Within AM05, NaTl-type LiCd is found to have a bulk modulus K of 41 GPa.
monoclinic titanium platinum germanide (Ti3PtGe4) (Pm) was studied in PET-OMAD-S (machine-learned potential), where its bulk modulus K equals 126 GPa.
Within SevenNet-0 (machine-learned potential), Ga6AsSb5 (P3m1) is found to have a bulk modulus K of 43 GPa.
CaF2-type nickel disilicide was studied in optB86b-vdW, where its bulk modulus K equals 146 GPa.
Zn3Ga2O6 (R3m) was studied in MACE-MPA-0 (machine-learned potential), where its bulk modulus K equals 151 GPa.
In the lab, CaAl2 (Fd-3m) shows a bulk modulus of 47 GPa. Within PET-OMat-S (machine-learned potential), C15 CaAl2 is found to have a bulk modulus K of 54 GPa.
Experimentally, ScAlO3 (orthorhombic perovskite, Pnma) has a bulk modulus of 232 GPa (298 K). Within MACE-MPA-0+D3(BJ) (machine-learned potential), rhombohedral scandium orthoaluminate (ScAlO3) (R32) is found to have a bulk modulus K of 198 GPa.
Ga3AlAs2Bi2 (Cm) was studied in GGA-PBEsol, where its bulk modulus K equals 53 GPa.
In the lab, unstrained LaB6 (Pm-3m) shows a bulk modulus of 170 GPa (single crystal, 200 K, ultrasonic). Within MACE-MPA-0 (machine-learned potential), cubic lanthanum hexaboride (LaB6) (Pm-3m) (using the CaB6 cell parameters) is found to have a bulk modulus K of 214 GPa.
Measurements on ZrN (Fm-3m) find a bulk modulus of 216 GPa (single crystal, from measured single-crystal elastic constants). Within GGA-PBE, rocksalt zirconium(III) nitride (Fm-3m) is found to have a bulk modulus K of 254 GPa.
In the lab, LiBr (Fm-3m) shows a bulk modulus of 23.8 GPa (rocksalt, 293 K). B1 lithium bromide was studied in RPBE, where its bulk modulus K equals 23 GPa.
Within PET-OMAD-S (machine-learned potential), monoclinic In3SbSeTe5 (Cm) is found to have a bulk modulus K of 35 GPa.
Within GGA-PBEsol, cubic ordered Zr0.75Hf0.25 (Pm-3m) is found to have a bulk modulus K of 100 GPa.
tetragonal TaZr2W4Al intermetallic (P4/mmm) was studied in MACE-MPA-0 (machine-learned potential), where its bulk modulus K equals 185 GPa.
Within vdW-DF, cubic LiPdIn2 intermetallic (Fm-3m) is found to have a bulk modulus K of 52 GPa.
Within GGA-PBEsol, tetragonal ordered CdS0.5Te0.5 (P-4m2) is found to have a bulk modulus K of 51 GPa.
Within GGA-PBE, cubic ordered Nb0.75Ta0.25N (Pm-3m) is found to have a bulk modulus K of 316 GPa.
Measurements on unstrained InN (rocksalt, Fm-3m) find a bulk modulus of 170 GPa. B1 indium mononitride (using the HfN cell parameters) was studied in MACE-MPA-0 (machine-learned potential), where its bulk modulus K equals 305 GPa.
As measured, unstrained TiS2 (P-3m1) has a bulk modulus of 45.9 GPa. trigonal titanium disulphide (TiS2) (P-3m1) (using the SnS2 cell parameters) was studied in vdW-DF-C09, where its bulk modulus K equals 10 GPa.
Within PET-MAD-S 1.6 (machine-learned potential), monoclinic Mg10TlCd intermetallic (C2) is found to have a bulk modulus K of 40 GPa.
Within MACE-MPA-0 (machine-learned potential), tetragonal ordered InP0.2As0.8 (I-4) is found to have a bulk modulus K of 57 GPa.
full-Heusler Ni2FeSi was studied in GGA-PBE, where its bulk modulus K equals 190 GPa.
cubic Li3Au intermetallic (Fm-3m) was studied in GGA-PBEsol, where its bulk modulus K equals 37 GPa.
As measured, unstrained GaSb (zincblende, F-43m) has a bulk modulus of 56.3 GPa. cubic gallium(III) antimonide (GaSb) (F-43m) (using the InSb cell parameters) was studied in GGA-PBEsol, where its bulk modulus K equals 17 GPa.